First-principles data

Heusler MnCo<sub>2</sub>Si was studied in MACE-MPA-0 (machine-learned potential), where its volume equals 11 Å³ per atom. Experiment gives MnCo2Si (Fm-3m) a volume of 11.09 Å³/atom (diffraction).
Within r2SCAN meta-GGA, ordered Cd<sub>0.5</sub>Zn<sub>0.5</sub>O (space group P3m1, no. 156) (-1.5% biaxial strain parallel to (0001)) is found to have a volume of 14 Å³ per atom.
Within GGA-PBE, Bi<sub>2</sub>BAlO<sub>6</sub> (space group P4/mmm, no. 123) is found to have a volume of 10 Å³ per atom.
Rh3Ge (space group Pm-3m) was studied in GGA-PBE, where its volume equals 14 Å³ per atom.